First-principles data

Within PET-MAD-S 1.6 (machine-learned potential), YTaGa6 in I4mm (remark: doubtful: it relaxed to a cell whose proportions differ from the given one's by over 8%) is found to have an elastic stiffness coefficient c$_{44}$ of 58.20 GPa, a Poisson's ratio (Voigt–Reuss–Hill average) of 0.263, a polycrystalline longitudinal elastic wave velocity v$_l$ of 4.373 km/s, a transverse elastic wave velocity in the polycrystal of 2.479 km/s and a Debye temperature from elastic wave velocities of 314.0 K.
VEuLaPO$_8$ in I-4m2 was studied in PET-OMat-S (machine-learned potential), where its elastic stiffness coefficient c$_{44}$ equals 31.89 GPa, its highest phonon frequency at q = 0 for the cell used in the calculation equals 943.7 cm^-1, its mixing energy relative to LaEuV$_2$O$_8$ and LaEuP$_2$O$_8$ in the I-4m2 structure equals 7.695 meV atom⁻¹, its Poisson's ratio (Voigt–Reuss–Hill average) equals 0.340, its polycrystalline longitudinal elastic wave velocity v$_l$ equals 5.465 km/s and its transverse elastic wave velocity in the polycrystal equals 2.689 km/s.
Within PET-MAD-S 1.6 (machine-learned potential), TaRuN in P4/nmm is found to have an elastic stiffness coefficient c$_{44}$ of 151.5 GPa.
ZnCdMgO$_3$ in P3m1 was studied in MACE-MPA-0 (machine-learned potential), where its elastic stiffness coefficient c$_{44}$ equals 23.08 GPa.
BiTlF$_4$ in P-42$_1$m was studied in SevenNet-0 (machine-learned potential), where its elastic stiffness coefficient c$_{44}$ equals 4.15 GPa, its Poisson's ratio (Voigt–Reuss–Hill average) equals 0.384, its polycrystalline longitudinal elastic wave velocity v$_l$ equals 2.671 km/s, its transverse elastic wave velocity in the polycrystal equals 1.159 km/s and its Debye temperature from elastic wave velocities equals 137.4 K.
Experiment gives CuInSe2 (I-42d) a Poisson's ratio of 0.35 (polycrystal, 295 K, from pulse-echo speeds of sound), a longitudinal speed of sound of 3.77 km/s (diamond-like, literature experiment), a transverse speed of sound of 2.1 km/s (diamond-like, literature experiment) and a Debye temperature of 222 K (limit T to 0 K). Within r2SCAN meta-GGA, chalcopyrite copper indium diselenide is found to have an elastic stiffness coefficient c$_{44}$ of 33.15 GPa, a Poisson's ratio (Voigt–Reuss–Hill average) of 0.331, a polycrystalline longitudinal elastic wave velocity v$_l$ of 4.027 km/s, a transverse elastic wave velocity in the polycrystal of 2.023 km/s and a Debye temperature from elastic wave velocities of 232.4 K.
Within MACE-MPA-0 (machine-learned potential), NbTiBa$_2$O$_6$ in P4/mmm is found to have an elastic stiffness coefficient c$_{44}$ of 84.78 GPa, a highest phonon frequency at q = 0 for the cell used in the calculation of 531.0 cm^-1, a Poisson's ratio (Voigt–Reuss–Hill average) of 0.267, a polycrystalline longitudinal elastic wave velocity v$_l$ of 6.620 km/s, a transverse elastic wave velocity in the polycrystal of 3.731 km/s and a Debye temperature from elastic wave velocities of 515.5 K.
GaAlInYO$_6$ in R3 was studied in MACE-MPA-0 (machine-learned potential), where its elastic stiffness coefficient c$_{44}$ equals 71.06 GPa, its highest phonon frequency at q = 0 for the cell used in the calculation equals 653.5 cm^-1, its mixing energy relative to In$_2$AlGaO$_6$ and Y$_2$AlGaO$_6$ in the R3 structure equals 18.52 meV atom⁻¹, its Poisson's ratio (Voigt–Reuss–Hill average) equals 0.274, its polycrystalline longitudinal elastic wave velocity v$_l$ equals 6.413 km/s and its transverse elastic wave velocity in the polycrystal equals 3.577 km/s.